First-principles data

Within GGA-PBEsol, MnFeTe$_2$ (space group #164) (ε$_{biax}$ = +0.5% in the (0001) plane) is found to have an out-of-plane strain normal to (0001) of -0.393 %.
ZrSi$_3$O$_8$ (space group #21) was studied in r²SCAN, where its calculated energy band gap equals 4.82 eV.
Within PET-OMat-S (machine-learned potential), NiCuZn$_2$ (space group #47) ((010) plane strained biaxially by +2.4%, remaining dimensions unchanged) is found to have a strain energy of 11.08 meV atom⁻¹ and an average in-plane stress (tensile positive) of 5.661 GPa.
Within vdW-DF-C09, TaWS$_3$Se (space group #156) is found to have an electronic DOS in a window of about ±0.2 eV centered on the Fermi energy of 0.405 states/eV per atom.
Within MACE-MPA-0 (machine-learned potential), ordered In$_{0.5}$Al$_{1.5}$O$_3$ (space group #8) is found to have a lowest optical-branch frequency at the BZ center (negative for an imaginary mode) of 119.7 1/cm.
Within PET-OMat-S (machine-learned potential), Sc$_2$AlInN$_4$ (space group #8) is found to have an E$_f$ of -1.13 eV/atom.
Na$_3$NbO$_8$ (space group #121) (ε$_{biax}$ = -2% in the (001) plane) was studied in PW91, where its average electron effective mass equals 1.28 m_0.
Within LDA, CaZrO3 (space group P3m1) (-2% biaxial strain in the (0001) plane) is found to have a strain energy of 10.89 meV atom⁻¹ and an average in-plane stress (tensile positive) of -7.204 GPa.
NaS (sodium disulfide) (space group #194) was studied in GGA-PBE, where its ρ$_{calc}$ equals 1.627 g/cm^3, its average nearest-neighbour interatomic distance equals 2.776 Å, its unit-cell parameter a equals 4.835 Å, its length of lattice vector c equals 5.552 Å and its minimum nearest-neighbour distance for Na equals 2.776 Å. Measurements on NaS (α, Na2O2 type, P-62m) find a density of 2.01 g/cm³.
Within SevenNet-l3i5 (machine-learned potential), Li$_2$LuInO$_4$ (space group #119) is found to have a c$_{44}$ of 64.64 GPa.
Within GGA-PBEsol, a 2D sheet of NbMoSe$_4$ (both in-plane lattice constants changed by -0.8%) is found to have an E$_{vac}$ − E$_F$ of 5.50 eV.
Within PET-OMAD-S (machine-learned potential), ScInAlN$_3$ (space group #156) (ε$_{biax}$ = -0.5% in the (0001) plane) is found to have a strain energy of 0.806 meV atom⁻¹ and an average in-plane stress (tensile positive) of -2.448 GPa.
Hf$_2$WMo$_3$N$_6$ (space group #156) ((0001) plane strained biaxially by -2.25%, remaining dimensions unchanged) was studied in SCAN, where its electronic DOS in a window of about ±0.4 eV centered on the Fermi energy equals 0.317 states/eV per atom.
Within r²SCAN, Mg$_2$Ni$_3$Ga (space group #166) is found to have a calculated energy band gap of 0.00 eV.
Within r²SCAN, ordered Hf$_{1.5}$Ti$_{1.5}$N$_2$ (space group #155) is found to have a volume of 12.5 Å3/atom.
Within optB88-vdW, HfZrSSe3 (space group P3m1) (remark: without LO-TO splitting) is found to have a highest-frequency Γ mode without LO–TO splitting of 310 1/cm.
Hf$_5$TiN$_6$ (space group #10) was studied in PET-OMat-S (machine-learned potential), where its E$_f$ equals -1.80 eV/atom.
Within PET-OMat-S (machine-learned potential), a sheet of SnPtS4 (+2% biaxial strain in its plane) is found to have a strain energy of 8.872 meV atom⁻¹ and a mean normal membrane stress (tension positive) of 1.786 N/m.
fluorite titanium dioxide (7.5 GPa) was studied in GGA-PBEsol, where its enthalpy relative to the P21/c phase equals 207.7 meV atom⁻¹.
WGeSi (space group Pmc21) was studied in PET-OMAD-S (machine-learned potential), where its E$_f$ equals -0.22 eV/atom.
AsGaAl$_2$N$_4$ (space group #6) was studied in GGA-PBEsol, where its ρ$_{calc}$ equals 4.597 g/cm^3, its average nearest-neighbour interatomic distance equals 1.911 Å, its unit-cell parameter a equals 5.429 Å, its b lattice parameter equals 3.114 Å, its length of lattice vector c equals 5.472 Å and its conventional unit cell angle β equals 96.08 deg.
Within GGA-PBE, MgCd$_2$ZnTe$_4$ (space group #8) (uniaxial strain ∥ [001]: +0.5%) is found to have a calculated direct gap E$_g$,dir of 0.988 eV.
Within r²SCAN, MgCd$_3$S$_2$Se$_2$ (space group #38) (ε$_{biax}$ = +2.4% in the (010) plane) is found to have an average electron effective mass of 0.15 m_0.
LaAgOS (lanthanum silver oxysulfide) (space group #156) (1.5 GPa) was studied in GGA-PBEsol, where its volume equals 21.0 Å3/atom. Measurements on LaAgOS (P4/nmm) at ambient pressure find a volume of 18.74 Å³/atom (diffraction).